Crystal  Symmetry  Case  Theory  Volume [Å³/atom]  experiment
Cs$_{2}$KAlI$_{6}$  Fm$\bar{3}$m, no. 225  -  DFT (r2SCAN)  45.5  -
Ti8Si5Ge3  Cm  at 2 GPa  DFT (PBE)  15.3  -
Mg$_{2}$AuAg  Fm$\bar{3}$m, no. 225  -  DFT (PBE)  18.4  -
Al$_{3}$BAs$_{4}$  R3m, no. 160  -  GFN1-xTB (tight binding)  19.5  -
wurtzite zinc selenide  P6$_{3}$mc, no. 186  -  DFT (LDA)  21.7  volume = 22.39 Å³/atom (diffraction)
ordered Cd$_{0.2}$Zn$_{0.8}$Te  I$\bar{4}$m2, no. 119  2 GPa  PET-OMat-S (machine-learned potential)  29.5  -
Cu3Sn  P63/mmc  at 3 GPa  DFT (PBE)  14.3  Cu3Sn (Cmcm) at ambient pressure: volume = 14.29 Å³/atom (293 K, diffraction)
MnCo$_{4}$Ni$_{3}$  P$\bar{4}$m2, no. 115  -  PET-OMat-S (machine-learned potential)  11.1  -
zincblende tin carbide  -  -  PET-OMAD-S (machine-learned potential)  15.9  -
InAl$_{5}$N$_{6}$  P31m, no. 157  -  DFT (r2SCAN)  11.1  -
Ni2GeO4  Fd-3m  +1.6% biaxial strain in the (001) plane  PET-OMat-S (machine-learned potential)  10.4  -
yttrium scandate  R$\bar{3}$c, no. 167  -  SevenNet-l3i5 (machine-learned potential)  12.8  -
Ba2LaCu3O7  Pmmm  +2% biaxial strain in the (001) plane  DFT (PBEsol)  13.9  -
ordered Ba$_{0.5}$Sr$_{0.5}$TaO$_{3}$  Amm2, no. 38  -  DFT (PBEsol)  13.3  -
molybdenum mononitride  P6$_{3}$/mmc, no. 194  biaxially strained by -0.8% in the (0001) plane  SevenNet-l3i5 (machine-learned potential)  10.1  unstrained MoN (P63mc): volume = 10.01 Å³/atom (diffraction)
MgSnAl$_{4}$O$_{8}$  F$\bar{4}$3m, no. 216  -  DFT (PBE)  10.8  -